compound, symmetry, system, functional, remark, calculated energy gap [eV], expt.
Ga2AlAs2Sb, Cm, +1.5% shear strain between [001] and [010], DFT (PBEsol), doubtful: the gap is so narrow that the bands may be crossed or inverted, 0.0, -
Ag2V3S6Te, No. 189, "+2.4% uniaxial strain along [1-100], other dimensions held", MS2, -, 0.0, -
dyscrasite (Ag3Sb), No. 25, +0.8% uniaxial strain along [100], DFT (LDA), -, 0.0, "unstrained Ag3Sb (phase not stated): band gap = 0 eV (metallic, no gap)"
LiMo3Te6, No. 164, -, vdW-DF-C09, -, 0.0, -
HfSnO4, No. 65, "-2.25% biaxial strain in the (001) plane, other dimensions held", HSE06@PBE, -, 4.6, -
LiAgTaNbO6, R3, +2% uniaxial strain along [1-100], PW91, -, 2.0, -
ordered Zr0.75Hf0.25O2, No. 123, at 3 GPa, r2SCAN+SOC, -, 3.9, -
α-GaPO4, P3121, -, DFT (LDA), -, 4.1, band gap = 7.1 eV